Calculated properties

Calculations on tetragonal Se5TaV (I4mm, no. 107) (under 2 GPa) with PET-OMat-S (machine-learned potential) yield a volume of 36.0 Å³ per atom. With PBEsol, we obtain for TaTi4C5 (R-3m) (-0.75% biaxial strain in the (0001) plane) a volume of 10.0 Å³ per atom. Calculations on trigonal ordered Ga0.5Al0.5Se0.5S0.5 (P3m1, no. 156) with MACE-MPA-0+D3(BJ) (machine-learned potential) yield a volume of 23.3 Å³ per atom. With PBE, we obtain for tetragonal Cd3SnTe4 (P4/mmm, no. 123) a volume of 29.7 Å³ per atom. With PET-OMat-S (machine-learned potential), we obtain for tetragonal AgORb (I4/mmm, no. 139) (biaxially strained by -1.5% in the (100) plane) a volume of 25.1 Å³ per atom. As measured, unstrained AgORb (I4/mmm) has a volume of 23.74 Å³/atom (diffraction). With rev-vdW-DF2, we obtain for monoclinic CPbSi3 (C2/m, no. 12) (under 8 GPa) a volume of 16.6 Å³ per atom. Calculations on hexagonal ClSbTl2 (P-6m2, no. 187) with rev-vdW-DF2 yield a volume of 30.8 Å³ per atom. With PBE+D3, we obtain for orthorhombic ordered Sn0.5Si0.5O2 (Cmmm, no. 65) (uniaxial strain ∥ [100]: -1%) a volume of 10.3 Å³ per atom. With rev-vdW-DF2, we obtain for monoclinic HfSSe (C2/m, no. 12) (under 1.5 GPa) a volume of 22.8 Å³ per atom. With MACE-MPA-0 (machine-learned potential), we obtain for SrCuOS (Pm) (-1% uniaxial strain along [100]) a volume of 18.0 Å³ per atom. Calculations on tetragonal ordered Hf0.75Zr0.25O2 (P-42m, no. 111) (biaxially strained by -3.6% in the (001) plane) with PET-MAD-S 1.6+D3(BJ) (machine-learned potential) yield a volume of 10.5 Å³ per atom. Calculations on cubic FHSr (F-43m, no. 216) with SevenNet-l3i5 (machine-learned potential) yield a volume of 16.4 Å³ per atom. With LDA, we obtain for orthorhombic Mo3S8Ta (Imm2, no. 44) (biaxially strained by +3% in the (010) plane) a volume of 17.9 Å³ per atom. Calculations on orthorhombic ordered NiGe0.5Si0.5 (Pmc2_1, no. 26) (biaxially strained by +3% in the (001) plane) with PBE+rVV10L yield a volume of 13.3 Å³ per atom. Calculations on trigonal ordered Mg0.5Zn0.5O (P3m1, no. 156) (uniaxial strain ∥ [0001]: -1%) with PBEsol yield a volume of 11.8 Å³ per atom. Calculations on CaCdSSe (Pmm2) with PBE yield a volume of 30.6 Å³ per atom.